| Crystal | Symmetry | System | Method | Result | expt. |
|---|---|---|---|---|---|
| CuZrSiAs | P4/nmm, no. 129 | spin-orbit: if heavy | DFT (r2SCAN) | ρ_ph(300 K) along the most conductive axis 13.66 μΩ·cm; electrical resistivity anisotropy ratio (max/min) 3.27; phonon-limited resistivity at 77 K from the Ziman formula (r2SCAN, including any spin-orbit correction) 1.61 μΩ·cm; d ln ρ_e-ph/dT at T = 300 K (r2SCAN, SOC-corrected where applicable) 0.402 % per K; τ_Drude (300 K, r2SCAN, SOC-corrected where applicable) 24.8 fs; unscreened free-carrier plasma energy (r2SCAN meta-GGA, any SOC correction included) 3.34 eV | - |
| C54 NbSi2 | - | - | DFT (r2SCAN) | shear elastic modulus 130 GPa; elastic modulus 310 GPa | NbSi2 (P6222): shear modulus = 153.2 GPa (single crystal, resonant ultrasound spectroscopy), Young's modulus = 362.8 GPa |
| LaSiAsP2 | Pna2_1, no. 33 | - | hybrid DFT (HSE06) | calculated electronic band gap 0.60 eV | - |
| BiSb3Te6 | R-3m, no. 166 | temperature: 300 | Boltzmann equation in r2SCAN+rVV10 | direction-averaged lattice contribution to the thermal conductivity at 300 K from Boltzmann transport theory at the r2SCAN level 1.29 W m⁻¹ K⁻¹; lattice contribution to the thermal conductivity along the least conducting axis at 300 K, calculated by solving the BTE with the r²SCAN functional 0.62 W m⁻¹ K⁻¹; anisotropy factor κ_lat(max)/κ_lat(min) at T = 300 K from the BTE with the r2SCAN meta-GGA 2.64; mean phonon Γ/ω at 300 K (r2SCAN BTE) 3.29 %; relative coherence contribution to the lattice thermal conductivity at 300 K (BTE, r2SCAN) 19.44 % | thermal conductivity = 1.4 W/(m K) (single crystal, 3.5e+19 carriers per cm³, in the basal plane, 300 K, p-type) |
| ordered NaSn0.5Ge0.5Br3 | R3, no. 146 | - | r2SCAN+rVV10 | d_h 84.1 pC/N; minimum principal piezoelectric strain coefficient for a field along the polar axis 17.1 pC/N; largest shear component of the piezoelectric tensor d_ij 100.6 pC/N; max. thickness-shear k² 30.7 % | - |
| ordered GeSe0.5S0.5 | Pmc2_1, no. 26 | - | r2SCAN+rVV10 | density 4.75 g/cm^3; energy above the convex hull of competing phases 31 meV/atom; atomization energy per atom 3.72 eV per atom | - |
| Nb16Ca12Ba3RbO48 | Pm, no. 6 | - | DFT (r2SCAN) | photon-energy span of the optically clear window above the lowest-lying plasmon mode 2.62 eV; width of the photon-energy range with indefinite permittivity 0.00 eV; chroma in the L*a*b* color space 60; CIE L* 36; colour coordinate a* 58; CIELAB b* 17 | - |
| tetragonal KN3 | I4/mcm | - | DFT (r2SCAN) | compression modulus 24 GPa | bulk modulus = 18.6 GPa (powder, X-ray equation of state) |
| Ag2MgSiS4 | I-4 | - | r2SCANh | calculated electronic band gap 2.93 eV | - |
| Be3MgTe4 | Pmn2_1, no. 31 | - | HSEsol | heat of formation -0.59 eV per atom | - |
| Cu12Si5O16 | I23, no. 197 | - | an independent-particle absorption spectrum (r2SCAN, shifted to HSE06's gap) | calculated optical absorption edge minus bandgap 0.96 eV; double refraction for 589 nm light 0.000; index of refraction at 589 nm 1.77 | - |
| Sr3Ni2O5 | Immm | - | hybrid DFT (HSE06) | ω_max(Γ) in HSE06 without LO-TO splitting 634 cm^-1; integrated molar absorption coefficient of the strongest IR line at the HSE06 level 1658 km/mol per formula unit; summed intensity of all IR-active modes per unit volume with the HSE06 hybrid functional 47.42 km/mol per Å³; HSE06-calculated ratio of the strongest infrared line's strength to the summed strength of all lines 26 % | - |
| Zn2SiS2 | R3m, no. 160 | temperature: 300 | hybrid DFT (HSE06) | lattice thermal conductivity along the most conductive direction at 300 K from the Boltzmann transport equation with HSE06 22.00 W m⁻¹ K⁻¹; κ_L,avg (300 K, isotopically pure, BTE, HSE06) 21.73 W m⁻¹ K⁻¹; 4ph share of the total scattering rate of heat-carrying phonons at 300 K (HSE06 phonon BTE) 11.7 %; Λ at κ_cum/κ_L = 0.5 (HSE06 phonon BTE, 300 K) 338.1 nm; a-axis lattice thermal conductivity at 300 K (BTE, HSE06) 22.00 W m⁻¹ K⁻¹; κ_ph,b (300 K, HSE06 BTE) 22.00 W m⁻¹ K⁻¹ | - |
| Mo3O8 | Cmmm, no. 65 | - | Meep, on r2SCAN | extinction ratio of the wire grid at 365 nm 10.7 dB; pass-axis transmittance of the wire grid at 365 nm 78 % | - |
| Sc3Ba8Sb5O24 | Pm-3m, no. 221 | - | DFT (r2SCAN) | net spin moment 0.00 μB/atom | - |
| Na4AuO | Cmcm | (010) surface | r2SCAN+rVV10 | surface energy 0.29 J m-2 | - |